Within SOGGA, orthorhombic Mg2ZrO4 (Pbam, #55) is found to have an average volume per atom of 11.3 A^3/atom. trigonal Sn2GePb9 (P3m1, #156) was studied in DFT (r2SCAN), where its average volume per atom equals 39.0 A^3/atom. Sn3Ge5 (Cm) was studied in hybrid DFT (HSE06), where its average volume per atom equals 27.3 A^3/atom. Within DFT (PBEsol), tetragonal KCsMg2P2 (P4mm, #99) is found to have an average volume per atom of 26.8 A^3/atom. monoclinic K2HfCl2I4 (C2/m, #12) was studied in rev-vdW-DF2, where its average volume per atom equals 36.3 A^3/atom. Within DFT-LDA, tetragonal VPd (P4/mmm, #123) is found to have an average volume per atom of 13.3 A^3/atom. Within rVV10, monoclinic Th3Te3H3IBr2 (Cm, #8) is found to have an average volume per atom of 27.6 A^3/atom. Within MACE-MPA-0 (machine-learned potential), monoclinic K3RbAg2Sb2 (Pm, #6) is found to have an average volume per atom of 35.8 A^3/atom. Within DFT (r2SCAN), tetragonal Cu2ZnPbSe4 (I-4, #82) is found to have an average volume per atom of 23.9 A^3/atom. Within SevenNet-0+D3(BJ) (machine-learned potential), trigonal In2NP (P3m1, #156) is found to have an average volume per atom of 20.2 A^3/atom. triclinic CaZrPbO5 (P-1, #2) was studied in DFT-LDA, where its average volume per atom equals 13.6 A^3/atom. Within SOGGA, hexagonal Nb4B2SnSe (P-6m2, #187) is found to have an average volume per atom of 15.3 A^3/atom. Within hybrid DFT (HSE06), CaMgS2 (P4/mmm) is found to have an average volume per atom of 20.5 A^3/atom. 3C-SiC (F-43m) was studied in PET-MAD-S 1.6 (machine-learned potential), where its average volume per atom equals 10.3 A^3/atom. In experiments on SiC (F-43m), the volume is 10.35 Å³/atom (diffraction). Nb2GaC MAX phase (P63/mmc, #194) was studied in CHGNet 0.3.0 (machine-learned potential), where its average volume per atom equals 14.7 A^3/atom. trigonal CsTiO6I (P312, #149) (-2% (0001) biaxial strain) was studied in DFT (PBEsol), where its average volume per atom equals 16.9 A^3/atom. Within BLYP, monoclinic ZrS2 (P21/m, #11) is found to have an average volume per atom of 22.0 A^3/atom. Within SOGGA, orthorhombic Hg3BeSe2Te2 (Pmm2, #25) is found to have an average volume per atom of 27.8 A^3/atom. tetragonal Ba2SrSc (P4mm, #99) was studied in DFT (PBEsol), where its average volume per atom equals 45.0 A^3/atom. Within PET-OMat-S (machine-learned potential), rhombohedral YNiGa2 (R-3m, #166) is found to have an average volume per atom of 18.3 A^3/atom. In the lab, YNiGa2 (Cmcm) shows a volume of 17.18 Å³/atom (diffraction). cubic Ca2ScAuO6 (Fm-3m, #225) was studied in r2SCAN+D3(BJ), where its average volume per atom equals 12.3 A^3/atom. In3Pb (Pm-3m) was studied in BEEF-vdW, where its average volume per atom equals 30.1 A^3/atom. Within HSE06+D3(BJ), trigonal Ti3S2Se4 (P3m1, #156) (+1% (0001) biaxial strain) is found to have an average volume per atom of 19.8 A^3/atom. Within DFT (r2SCAN), α-PbO2-type GeO2 (-0.75% (001) biaxial strain) is found to have an average volume per atom of 9.0 A^3/atom. When unstrained GeO2 (P42/mnm) is measured, the volume is 9.26 Å³/atom (diffraction). tetragonal LuSc3S4F4 (I4mm, #107) was studied in HISS+SOC, where its average volume per atom equals 14.1 A^3/atom. Within LAK, CaNi3Al2 (P6/mmm) (at 2 GPa) is found to have an average volume per atom of 15.1 A^3/atom. Within MACE-MPA-0 (machine-learned potential), Si5C (P3m1) (+1.6% biaxial strain in the (0001) plane) is found to have an average volume per atom of 17.4 A^3/atom. Within HSEsol, Sc3RuAg2 (P4/mmm) (+2% uniaxial strain along [001]) is found to have an average volume per atom of 18.5 A^3/atom. trigonal Ba3Al2MoO9 (P-3m1, #164) was studied in r2SCAN+D3(BJ)-ATM, where its average volume per atom equals 12.3 A^3/atom. Within DFT (PBEsol), Al7As3Sb4 (R3m) is found to have an average volume per atom of 26.4 A^3/atom. Within hybrid DFT (HSE06), LuNbO4 (Pban) is found to have an average volume per atom of 11.7 A^3/atom. rhombohedral Ba3Cd3SbAs2H3 (R3, #146) was studied in r2SCAN+SOC, where its average volume per atom equals 24.2 A^3/atom.